First-principles data

Formula  Symmetry  Case  Method  Remark  Volume [Å³ per atom]  experiment
ordered Cd0.5Hg0.5Te  #160  -  Stillinger-Weber (force field)  -  33.8  -
TiCoCuAl  #99  -  r²SCAN  -  12.8  -
Nb5N6  #193  +2.4% uniaxial strain along [11-20]  GGA-PBEsol  -  11.0  unstrained Nb5N6 (P63/mcm): volume = 11.02 Å³/atom (diffraction)
4H-elemental silver  -  -  EAM (force field)  -  17.2  volume = 18.04 Å³/atom (diffraction)
La2Au4AgIn  #166  -  GGA-PBE  -  23.7  -
polar orthorhombic zirconium dioxide  -  -0.5% biaxial strain in the (001) plane  r²SCAN  -  11.3  unstrained ZrO2 (Pca21): volume = 11.28 Å³/atom (diffraction)
Li2CdSiS4  #82  -3% uniaxial strain along [001]  r²SCAN  -  20.9  -
TaTiO4  #47  -  r²SCAN  -  11.3  -
BaFe2HfO6  #146  -1% biaxial strain in the (10-10) plane  SevenNet-l3i5 (machine-learned potential)  -  12.7  -
ordered W0.5Mo0.5O3  #139  -  GGA-PBEsol  -  13.7  -
MnCoSn4  #97  -  SevenNet-0 (machine-learned potential)  not the ground state  19.4  -
ordered GaTe0.5Se0.5  #164  +0.75% uniaxial strain along [1-100]  MACE-MPA-0+D3(BJ) (machine-learned potential)  -  27.1  -
La2FeScO6  #123  -  MACE-MPA-0 (machine-learned potential)  -  12.8  -
MnP-type platinum silicide  -  -1.5% biaxial strain in the (001) plane  PET-OMat-S (machine-learned potential)  -  15.1  unstrained PtSi (Pnma): volume = 14.95 Å³/atom (diffraction)
nickel  -  +2.4% biaxial strain in the (111) plane  AM05  -  10.7  unstrained Ni (Fm-3m): volume = 10.94 Å³/atom (diffraction)
NaCl-type indium monotelluride  -  -0.5% biaxial strain in the (001) plane  SevenNet-0 (machine-learned potential)  -  31.1  unstrained InTe (Fm-3m): volume = 29.22 Å³/atom (diffraction)